DFT results

formula	symmetry	case	functional	result	lab value
Rb₂TlP	Amm2	-	r2SCAN	a 4.281 Å; b lattice parameter 5.399 Å; cell parameter along the c axis 13.18 Å; calculated density 4.428 g/cc; mean nearest-neighbor separation 3.136 Å; mean bond length at the P site for 2-fold coordination 2.701 Å	-
ScPtPdNi	Pmmm	Au substituting for Pd, 1 in 8	r2SCAN	a 3.797 Å; b lattice parameter 3.945 Å; cell parameter along the c axis 3.944 Å; average of the 12 shortest interatomic distances from the doping site 2.775 Å; volume change per atom 0.483 %	-
ThOsSi₃	I4mm	-	r2SCAN	a 4.242 Å; cell parameter along the c axis 9.952 Å; calculated density 9.393 g/cc; mean nearest-neighbor separation 2.510 Å; shortest interatomic distance d_min 2.353 Å	-
auricupride (AuCu₃)	-	magnesium dopant on a copper site (Mg_Cu), doped with 16.7% magnesium	r2SCAN	a 3.794 Å; average of the 12 shortest interatomic distances from the doping site 2.683 Å; volume change per atom 4.951 %	-
ZrNbRuC	P-6m2	tantalum dopant on a niobium site (Ta_Nb), 1/8 substitution	r2SCAN	a 3.143 Å; cell parameter along the c axis 13.65 Å; average of the 3 shortest interatomic distances from the doping site 2.180 Å; volume change per atom -0.043 %	-
NbWCrN3	Cm	-	PBEsol	a 5.015 Å; b lattice parameter 2.862 Å; cell parameter along the c axis 8.344 Å	-
RuIr₃	P6₃/mmc	nickel dopant on an iridium site (Ni_Ir), 1/18 substitution	PBEsol	a 5.414 Å; cell parameter along the c axis 4.337 Å; average of the 12 shortest interatomic distances from the doping site 2.677 Å; volume change per atom -0.919 %	-
barite-type BaCrO₄	-	-	HSE06	a 9.076 Å; b lattice parameter 5.609 Å; cell parameter along the c axis 7.356 Å	a = 9.103, b = 5.526, c = 7.337 Å (diffraction, on the paper's own axes)
InSiTe3	P-31m	Mn substituting for Te, 1 in 18	r²SCAN+D3(BJ)	a 7.026 Å; cell parameter along the c axis 7.219 Å; average distance from the dopant atom to the nearest neighboring atom 2.747 Å; volume change per atom -0.853 %	-
LaAl₂Si₂	Fmmm	-	PBEsol	a 5.799 Å; b lattice parameter 5.825 Å; cell parameter along the c axis 11.14 Å; calculated density 4.396 g/cc; mean nearest-neighbor separation 2.665 Å; mean bond length at the Si site for 5-fold coordination 2.551 Å	-
ordered In₀.₅Ga₀.₅F₃	R-3	-	r2SCAN	a 5.103 Å; cell parameter along the c axis 13.81 Å	-
In₄Al₄P₇As	Pm	gallium dopant on an indium site (Ga_In) (site 3 of 4), 1/8 substitution	r2SCAN	a 6.960 Å; b lattice parameter 4.018 Å; cell parameter along the c axis 13.35 Å; average of the 4 shortest interatomic distances from the doping site 2.422 Å; volume change per atom -1.390 %	-
rhombohedral LaGaO₃	-	hydrogen dopant on an oxygen site (H_O), 1/18 substitution	PBEsol	a 5.537 Å; cell parameter along the c axis 13.37 Å; average of the 2 shortest interatomic distances from the doping site 1.937 Å; volume change per atom 0.913 %	-
ordered PbS₀.₄Te₀.₆	C2/m	-	r2SCAN	a 7.722 Å; b lattice parameter 4.463 Å; cell parameter along the c axis 18.38 Å	-
SnGe8Si	R3m	C substituting for Ge (site 4 of 8), 1 in 24	r2SCAN	a 4.008 Å; cell parameter along the c axis 49.18 Å; average of the 4 shortest interatomic distances from the doping site 2.080 Å; volume change per atom -3.778 %	-
Y₂NiGe₃	P6/mmm	-	r2SCAN	a 8.151 Å; cell parameter along the c axis 4.085 Å	-
V₅MnSi₂	P-4m2	-	r2SCAN	a 4.614 Å; cell parameter along the c axis 4.634 Å; calculated density 6.157 g/cc; mean nearest-neighbor separation 2.374 Å; mean bond length at the Mn site for 14-fold coordination 2.686 Å	-
LaCoNi	P-6m2	-	PBEsol	a 3.953 Å; cell parameter along the c axis 4.010 Å	-
MnFe₂Co₄Pd₂	P3m1	-	PBEsol	a 2.552 Å; cell parameter along the c axis 18.55 Å	-
Mg₂Sn₂P₃As	C2	selenium dopant on a phosphorus site (Se_P) (site 1 of 2), 1/12 substitution	r2SCAN	a 13.29 Å; b lattice parameter 5.892 Å; cell parameter along the c axis 5.996 Å; average of the 4 shortest interatomic distances from the doping site 2.673 Å; volume change per atom 1.157 %	-
V₃TaNb₂C₆	P-1	tungsten dopant on a niobium site (W_Nb), 1/4 substitution	r2SCAN	a 3.063 Å; b lattice parameter 5.250 Å; cell parameter along the c axis 8.074 Å; average of the 6 shortest interatomic distances from the doping site 2.175 Å; volume change per atom -0.633 %	-
BaCoSO	P2₁/m	chlorine dopant on a sulfur site (Cl_S), 1/8 substitution	HSE06	a 4.010 Å; b lattice parameter 6.091 Å; cell parameter along the c axis 6.717 Å; average of the 2 shortest interatomic distances from the doping site 2.625 Å; volume change per atom 0.506 %	-
ordered Ge₀.₄Si₀.₆C	P1	-	r2SCAN	a 3.068 Å; b lattice parameter 4.496 Å; cell parameter along the c axis 8.542 Å	-
Si₂C	Cm	nitrogen dopant on a carbon site (N_C) (site 1 of 4), 1/12 substitution	r2SCAN	a 14.62 Å; b lattice parameter 3.300 Å; cell parameter along the c axis 7.261 Å; average of the 2 shortest interatomic distances from the doping site 1.570 Å; volume change per atom -0.239 %	-